HSE gives monoclinic K2IrBr6 in C2/m a computed Eg^dir of 0.94 eV.
HSE gives trigonal TlAgNpBr6 in P-31c a computed Eg^dir of 2.01 eV.
r²SCAN gives monoclinic Pa2OF8 in C2/m a computed Eg^dir of 4.00 eV and a computed E_gap with SO coupling of 3.67 eV.
HSE gives tetragonal TlPO3 in P-42_1c a computed Eg^dir of 4.60 eV, a computed E_gap with SO coupling of 4.30 eV and a computed spin-orbit-corrected direct band-gap energy of 4.37 eV.
r2SCAN+rVV10 predicts that triclinic C15H16IN3O5 in P-1 has a computed Eg^dir of 3.39 eV and a computed E_gap with SO coupling of 3.28 eV.
HSE predicts that orthorhombic BaCl2 in Pnma has a computed Eg^dir of 6.29 eV and a computed E_gap with SO coupling of 6.24 eV.
HSE predicts that monoclinic BiI2Br in C2/m has a computed Eg^dir of 3.05 eV, a computed E_gap with SO coupling of 1.90 eV and a computed spin-orbit-corrected direct band-gap energy of 2.04 eV.
HSE predicts that TlTaBr6 in C2/c has a computed Eg^dir of 2.53 eV, a computed E_gap with SO coupling of 2.43 eV and a computed spin-orbit-corrected direct band-gap energy of 2.43 eV.
HSE gives C22H14Cl2O in Pc a computed Eg^dir of 3.05 eV and a computed E_gap with SO coupling of 2.65 eV.
HSE predicts that monoclinic Cs2Cd2Te2Se in C2/m has a computed Eg^dir of 2.27 eV, a computed E_gap with SO coupling of 2.10 eV and a computed spin-orbit-corrected direct band-gap energy of 2.10 eV.
HSE predicts that KNa2CuBr4 in Cmcm has a computed Eg^dir of 3.92 eV and a computed E_gap with SO coupling of 3.90 eV.
HSE gives trigonal PbInIO6 in P312 a computed Eg^dir of 3.42 eV, a computed E_gap with SO coupling of 2.93 eV and a computed spin-orbit-corrected direct band-gap energy of 3.10 eV.
HSE gives cubic ordered Mg0.25Zn0.75S in P-43m a computed Eg^dir of 3.58 eV and a computed E_gap with SO coupling of 3.56 eV. As measured, Mg0.25Zn0.75S (alloy, P63mc) has a band gap of 3.95 eV (film, 300 K, optical transmission).
HSE predicts that stannite Cu2HgSnSe4 in I-42m has a computed Eg^dir of 0.29 eV, a computed E_gap with SO coupling of 0.22 eV and a computed spin-orbit-corrected direct band-gap energy of 0.22 eV. Experimentally, Cu2HgSnSe4 (I-42m) has a band gap of 0.17 eV (stannite, 300 K, direct).
r²SCAN gives orthorhombic Pu2P3N7 in P2_12_12 a computed Eg^dir of 0.71 eV and a computed E_gap with SO coupling of 0.56 eV.
HSE predicts that CsGeAsCl6 in P312 has a computed Eg^dir of 3.92 eV and a computed E_gap with SO coupling of 3.80 eV.
HSE predicts that C12H18Au2CuN6 in P21 has a computed Eg^dir of 3.25 eV and a computed E_gap with SO coupling of 3.20 eV.
HSE predicts that monoclinic CaPtF5 in C2/c has a computed Eg^dir of 3.05 eV.
HSE predicts that AcH2I in P-3m1 has a computed Eg^dir of 4.08 eV, a computed E_gap with SO coupling of 3.49 eV and a computed spin-orbit-corrected direct band-gap energy of 3.99 eV.
HSE predicts that tetragonal NdCuOSe in P4/nmm (remark: 4f levels left out) has a computed Eg^dir of 2.54 eV.
HSE gives rhombohedral Y2MgGeO6 in R-3 a computed Eg^dir of 6.76 eV and a computed E_gap with SO coupling of 6.76 eV.
HSE gives rhombohedral Rb4SrBr6 in R-3c a computed Eg^dir of 5.50 eV, a computed E_gap with SO coupling of 5.33 eV and a computed spin-orbit-corrected direct band-gap energy of 5.33 eV.
HSE gives trigonal Y2CClF in P3m1 a computed Eg^dir of 2.15 eV and a computed E_gap with SO coupling of 2.03 eV.
r2SCAN+U gives monoclinic Na2Fe3F8 in C2/m a computed Eg^dir of 2.87 eV.